First-principles data

Hf3 La2 Li2 Se10 (space group I4/mmm), pressure: 4 GPa
functional: PBEsol
volume: 22.1 Å³ per atom

α-Si3N4 (space group P31c)
functional: PET-OMat-S+D3(BJ) (machine-learned potential)
volume: 10.5 Å³ per atom
experimental value: volume = 10.49 Å³/atom (diffraction)

Al1 B1 P2 (space group P-4m2)
functional: MACE-MPA-0 (machine-learned potential)
volume: 15.8 Å³ per atom

C5 Cu3 Ni6 Pt3 (space group P-62m)
functional: PBE
volume: 10.3 Å³ per atom

kappa-Fe3AlC (space group Pm-3m), +1.5% uniaxial strain along [001]
functional: PBEsol
volume: 10.3 Å³ per atom

SrAl2TiO6 (space group P4/mmm)
functional: PBEsol
volume: 9.9 Å³ per atom

cubic Laves phase ZrZn2, pressure: 5 GPa
functional: LDA
volume: 14.9 Å³ per atom
experimental value: ZrZn2 (Fd-3m) at ambient pressure: volume = 16.86 Å³/atom (diffraction)

ScAlO3 perovskite (space group Pnma)
functional: MACE-MPA-0 (machine-learned potential)
volume: 9.5 Å³ per atom
experimental value: volume = 9.30 Å³/atom (diffraction)

In3BP4 (space group Pmmm)
functional: RPBE
remark: doubtful: it relaxed to a cell whose proportions differ from the given one's by over 8%
volume: 22.2 Å³ per atom

Cr1 N2 Zr1 (space group P4/mmm)
functional: r2SCAN
volume: 10.9 Å³ per atom

La1 Sb2 (space group Cmcm)
functional: CHGNet 0.3.0 (machine-learned potential)
remark: doubtful: it relaxed to a cell whose proportions differ from the given one's by over 8%
volume: 30.2 Å³ per atom

Ti4CN3 (space group C2/m)
functional: MACE-MPA-0 (machine-learned potential)
volume: 9.6 Å³ per atom

wurtzite GaP, under uniaxial strain of +0.8% in the [11-20] direction
functional: LDA
volume: 19.8 Å³ per atom
experimental value: unstrained GaP (F-43m): volume = 20.24 Å³/atom (diffraction)

PbSiSb2 (space group R3m), at 2 GPa
functional: LDA
volume: 27.7 Å³ per atom

C7 Ge1 (space group P-43m), (001) biaxial strain, ε = -0.5%
functional: GFN1-xTB (tight binding)
volume: 7.1 Å³ per atom

K1 Mg1 Sb1 (space group P4/nmm)
functional: r2SCAN+D4
volume: 31.6 Å³ per atom
experimental value: volume = 31.65 Å³/atom (diffraction)

O12 Ru2 Sr6 Zn1 (space group C2/m)
functional: PET-OMat-S (machine-learned potential)
volume: 14.3 Å³ per atom

ordered Mg0.5Zn0.5O (space group R-3m)
functional: PET-OMat-S (machine-learned potential)
volume: 9.9 Å³ per atom

Pb3Mg3S2Se4 (space group P4mm)
functional: PET-OMat-S (machine-learned potential)
volume: 25.2 Å³ per atom

Co1 Fe2 Ni2 Pt3 (space group Pmm2)
functional: EAM (force field)
volume: 12.2 Å³ per atom

ordered Cd0.5Zn0.5S (space group P3m1), (0001) biaxial strain, ε = +1%
functional: PBEsol
volume: 22.1 Å³ per atom

Bi1 Fe1 (space group Cmcm)
functional: PET-OMat-S (machine-learned potential)
remark: not the ground state; doubtful: it relaxed to a cell whose proportions differ from the given one's by over 8%
volume: 20.8 Å³ per atom

ordered InP0.5As0.5 (space group P-4m2)
functional: PBE+D3
volume: 27.8 Å³ per atom

Al2 Ba3 Hf3 (space group P-4m2)
functional: PBEsol
volume: 27.8 Å³ per atom

CsCl-type KI, (110) biaxial strain, ε = +2.4%
functional: PET-OMAD-S+D3(BJ) (machine-learned potential)
volume: 35.7 Å³ per atom
experimental value: unstrained KI (Fm-3m): volume = 43.78 Å³/atom (diffraction)

SiGe (space group Pmma), -3% biaxial strain in the (010) plane
functional: rSCAN
volume: 20.5 Å³ per atom

PbLa2TiO6 (space group R32), at 6 GPa
functional: r2SCAN+rVV10
volume: 15.9 Å³ per atom

cubic BaTiO3
functional: r2SCAN
volume: 12.8 Å³ per atom
experimental value: volume = 12.86 Å³/atom (diffraction)

I6 K1 Pb2 Tl1 (space group P4/mmm)
functional: PET-MAD-S 1.6 (machine-learned potential)
volume: 49.7 Å³ per atom

rhombohedral RbGeI3 (space group R3m), -1.5% biaxial strain in the (10-10) plane
functional: rSCAN
volume: 43.0 Å³ per atom
experimental value: unstrained RbGeI3 (Pm-3m): volume = 43.07 Å³/atom (diffraction)

rhombohedral BiAlO3 (space group R3c), +2% biaxial strain in the (0001) plane
functional: r2SCAN
volume: 11.4 Å³ per atom

Hf1 Se3 Sr1 (space group Pm-3m)
functional: PBE
volume: 28.4 Å³ per atom